DFT results

| Crystal | Symmetry | System | Functional | Remark | Conduction band minimum below the vacuum level [eV] | measured |
|---|---|---|---|---|---|---|
| copper oxide Cu₂O | Pn3̄m, No. 224 | (111) facet, 7.3 Å film | PBEsol+U | - | 4.36 | Cu2O (cuprite, Pn-3m): electron affinity = 3.1 eV (300 K, approximate) |
| Te2GeO6 | P21/c | (010) surface, 6.9 Å film | PBEsol+D3(BJ) | - | 3.89 | - |
| 2H-WSSe | - | nanosheet, 2 layers | DFT (LDA) | doubtful | 3.56 | - |
| tin germanide SnGe | P3m1, No. 156 | (112̄0) facet, 8.6 Å film, hydrogen-capped | DFT-PBEsol | - | 3.95 | - |
| galena (PbS) | - | (110) facet, 4.3 Å film | DFT-HSE06 | - | 2.82 | PbS (Fm-3m): electron affinity = 4.6 eV (300 K) |
| tetradymite-type Sb₂SeTe₂ | - | nanosheet, 1 layer | DFT (LDA) | - | 4.53 | - |
| SrAgSeF | P4/nmm | (100) surface, 10.5 Å film | HSE06@PBE | - | 2.90 | - |
| TiPtSe₂Te₂ | - | nanosheet | DFT-PBEsol | doubtful | 4.63 | - |
| Ge₂Sc₂Se₅ | P3̄m1, No. 164 | nanosheet, 2 layers | rev-vdW-DF2 | - | 5.10 | - |
| 3C-GaP | - | (110) facet, 17.5 Å film | DFT-r2SCAN | - | 4.19 | electron affinity = 3.74 eV ((110) face, photoemission ionisation energy less the band gap) |
| zirconium oxide ZrO₂ | Pca2₁, No. 29 | (100) facet, 5.3 Å film | DFT-PBE | doubtful: the cells may differ in a second way, such as a distortion that only some of them made, so their differences needn't come from the stated change | 3.52 | ZrO2 (phase not stated): electron affinity = 2.07 eV |
| TiO₂(B) | C2/m, No. 12 | (100) facet, 11.7 Å film | DFT-PBEsol | - | 4.76 | TiO2 (rutile, P42/mnm): electron affinity = 4 eV (single crystal, vacuum-reduced n-type, derived using Au work function 4.9 eV, Au Schottky barrier height) |
| gallium sulfide GaS | R3̄m, No. 166 | nanosheet, 1 layer | r²SCAN+D3(BJ) | - | 3.47 | - |
| In₂GaNAs₂ | Imm2, No. 44 | (100) facet, 7.8 Å film | DFT-r2SCAN | - | 4.16 | - |
| chalcopyrite CuAlS2 | I-42d | (110) surface, 3.8 Å film | DFT-PBE | - | 3.32 | - |
| Si₄C₃Ge | Cm, No. 8 | (010) facet, 8.0 Å film | revPBE | - | 4.06 | - |
| GeSb₂Te₄ | R3m, No. 160 | nanosheet, 1 layer | DFT-HSE06 | doubtful | 4.78 | - |
| In₂SeS | R3m, No. 160 | nanosheet, 4 layers | HSE06@PBE | doubtful | 4.32 | - |
| SiP₂ | Pbam, No. 55 | nanosheet, 2 layers | PBE+D3(BJ) | - | 4.22 | - |
| CuTe₂Br | P2₁/c, No. 14 | (010) facet, 7.2 Å film | DFT-PBE | - | 5.19 | - |
| CrSiTe₃ | - | Cr_Si (q = 0) center in a sheet, 30-atom cell | DFT-PBEsol | doubtful | 4.77 | - |
| CsSrBr3 | Pnma | (100) surface, 16.8 Å film | PBE+D4 | - | 2.43 | - |
| magnesium sulfide MgS₂ | R3̄m, No. 166 | (112̄0) facet, 9.8 Å film | rVV10 | - | 4.00 | - |
| indium telluride InTe | P6₃/mmc, No. 194 | nanosheet, 1 layer | DFT-HSE06 | - | 3.54 | - |